Ta3Ni4 (space group I4/mmm), -0.8% biaxial strain in the (110) plane / r²SCAN / mean atomic volume 14 Å³/atom
beta-PbO2, +1% (001) biaxial strain / r²SCAN / mean atomic volume 14 Å³/atom; vs experiment: unstrained PbO2 (P42/mnm): volume 13.88 Å³/atom (diffraction)